Computed values

Within r2SCAN+rVV10, trigonal YbCl2 (space group P-3m1) (remark: 4f levels left out) is found to have a hole eff. mass (directional harmonic avg.) of 1.273 m₀.
Within r2SCAN+D3(BJ), XeBr2 (space group I4/mmm) (remark: doubtful) is found to have a hole eff. mass (directional harmonic avg.) of 3.462 m₀.
monoclinic BaMg2Si2O7 (space group C2/c) (uniaxial strain ∥ [100]: +2%) was studied in r2SCAN+D3(BJ)-ATM+SOC, where its hole eff. mass (directional harmonic avg.) equals 6.212 m₀, its energy difference ΔE with respect to the unstrained lattice equals 1.240 meV per atom and its uniaxial stress (+ tensile, − compressive) equals 1.470 GPa.
orthorhombic ordered NaIn0.5Ga0.5Se2 (space group Amm2) was studied in HSE (remark: doubtful), where its hole eff. mass (directional harmonic avg.) equals 1.450 m₀.
Within HLE16, orthorhombic Rb3SbO4 (space group Imm2) (cell parameters taken from Cs3SbO4) (remark: doubtful) is found to have a hole eff. mass (directional harmonic avg.) of 6.707 m₀.
triclinic C4H5BrClN3 (space group P-1) (at 1.5 gigapascals) was studied in HSE06+D3(BJ) (remark: doubtful), where its hole eff. mass (directional harmonic avg.) equals 1.365 m₀.
trigonal BaHfAs2O8 (space group P-3m1) was studied in r²SCAN, where its hole eff. mass (directional harmonic avg.) equals 1.977 m₀, its Voigt–Reuss–Hill shear modulus equals 39.53 GPa, its E_Hill equals 99.16 GPa, its C11 equals 158.9 GPa and its C12 equals 78.90 GPa.
Within GGA-PBEsol, monoclinic LiAuH2S2 (space group Pm) is found to have a hole eff. mass (directional harmonic avg.) of 0.323 m₀.
triclinic C20H16Br2 (space group P-1) (at 1.5 gigapascals) was studied in vdW-DF3-opt1 (remark: doubtful), where its hole eff. mass (directional harmonic avg.) equals 3.322 m₀.
Within rev-vdW-DF2, monoclinic NaHSe (space group C2/m) (remark: doubtful) is found to have a hole eff. mass (directional harmonic avg.) of 1.264 m₀.
orthorhombic CO2 (space group Pbcn) (biaxial ε∥ = -0.75%, (100) plane) was studied in rVV10 (remark: doubtful), where its hole eff. mass (directional harmonic avg.) equals 2.981 m₀.
Within GGA-PBEsol, ilmenite-type ZnTiO3 (space group R-3) (biaxial ε∥ = +2%, (0001) plane) (remark: doubtful) is found to have a hole eff. mass (directional harmonic avg.) of 1.519 m₀.
Within r²SCAN, orthorhombic Ga5NPAs3 (space group Imm2) is found to have a hole eff. mass (directional harmonic avg.) of 0.132 m₀.
Within r2SCAN+D3(BJ), C14H8Se2 (space group P21/c) (+2% biaxial strain in the (100) plane, other dimensions held) is found to have a hole eff. mass (directional harmonic avg.) of 3.162 m₀.
SrGe2I6 (space group C2/m) (-2% biaxial strain in the (001) plane) was studied in rev-vdW-DF2 (remark: doubtful), where its hole eff. mass (directional harmonic avg.) equals 0.947 m₀.
Within HSE, orthorhombic YF3 (space group Pmmn) (remark: doubtful) is found to have a hole eff. mass (directional harmonic avg.) of 1.726 m₀.
Within r²SCAN, β-quartz SiO2 (uniaxial strain ∥ [0001]: +1.6%) (remark: doubtful) is found to have a hole eff. mass (directional harmonic avg.) of 2.521 m₀.
Within r2SCAN+rVV10, monoclinic ordered GeSe0.25Te0.75 (space group Pm) (uniaxial strain ∥ [100]: +1.6%) (remark: doubtful: the gap is so narrow that the bands may be inverted) is found to have a hole eff. mass (directional harmonic avg.) of 0.127 m₀.
Within GGA-PBEsol, theta-Al2O3 (space group C2/m) (+3.6% uniaxial strain along [100]) is found to have a hole eff. mass (directional harmonic avg.) of 4.050 m₀, an energy difference ΔE with respect to the unstrained lattice of 6.908 meV per atom and a uniaxial stress (+ tensile, − compressive) of 6.841 GPa.
Within GGA-PBEsol, Ta3N5 (space group Cmcm) (+0.5% biaxial strain in the (100) plane) is found to have a hole eff. mass (directional harmonic avg.) of 0.523 m₀, an energy difference ΔE with respect to the unstrained lattice of 0.644 meV per atom and an average in-plane stress (tensile positive) of 1.757 GPa.
monoclinic InGaAlTe3 (space group Cm) (+2.4% (001) biaxial strain, out-of-plane dimension fixed) was studied in r2SCAN+D3(BJ), where its hole eff. mass (directional harmonic avg.) equals 0.717 m₀, its energy difference ΔE with respect to the unstrained lattice equals 6.533 meV per atom and its average in-plane stress (tensile positive) equals 1.283 GPa.
Within HISS, Ba2MnP2O8 (space group C2/m) (-1.6% biaxial strain in the (001) plane) is found to have a hole eff. mass (directional harmonic avg.) of 1.784 m₀, a largest atomic spin magnetic moment of 4.354 Bohr magnetons, an energy difference ΔE with respect to the unstrained lattice of 4.241 meV per atom and an average in-plane stress (tensile positive) of -2.670 GPa.
SiGe5N8 (space group Pm) (+1.8% shear strain between [001] and [010]) was studied in GGA-PBEsol (remark: doubtful: two programs disagree under PBEsol), where its hole eff. mass (directional harmonic avg.) equals 7.081 m₀.
Within TASK, In2B3N5 (space group I-4m2) (at 4 GPa) (remark: doubtful) is found to have a hole eff. mass (directional harmonic avg.) of 0.525 m₀.
monoclinic BiCrBr6 (space group C2) was studied in LDA (VWN), where its hole eff. mass (directional harmonic avg.) equals 2.517 m₀ and its largest atomic spin magnetic moment equals 2.800 Bohr magnetons.
Within HSE, MgScNO (space group Pbcm) (at 1.5 GPa) (remark: doubtful) is found to have a hole eff. mass (directional harmonic avg.) of 0.494 m₀.
Sr2LuNbO6 (space group C2/m) was studied in HLE16 (remark: doubtful), where its hole eff. mass (directional harmonic avg.) equals 2.883 m₀.
hexagonal WS2 (space group P-6m2) (+1.5% (0001) biaxial strain, out-of-plane dimension fixed) was studied in rev-vdW-DF2, where its hole eff. mass (directional harmonic avg.) equals 0.703 m₀, its energy difference ΔE with respect to the unstrained lattice equals 6.898 meV per atom and its average in-plane stress (tensile positive) equals 4.058 GPa. In the lab, WS2 (single layer, P63/mmc) shows a hole mass of 0.39 m_e (monolayer, film, 300 K, parabolic fit of ARPES bands).
monoclinic Al3GaNPAs2 (space group Cm) was studied in GGA-PBEsol (remark: doubtful), where its hole eff. mass (directional harmonic avg.) equals 0.267 m₀.
Within GLLB-SC, rhombohedral LiYTi2O6 (space group R3) (uniaxial strain ∥ [11-20]: +1%) (remark: doubtful) is found to have a hole eff. mass (directional harmonic avg.) of 6.390 m₀.
Within MS2, Ba2SrSn2O7 (space group I4/mmm) (at 15 GPa) (remark: doubtful) is found to have a hole eff. mass (directional harmonic avg.) of 2.236 m₀.
Within r²SCAN, orthorhombic Mg2CdS2Te (space group Cmc21) (biaxial ε∥ = +4.5%, (001) plane) (remark: doubtful) is found to have a hole eff. mass (directional harmonic avg.) of 1.181 m₀.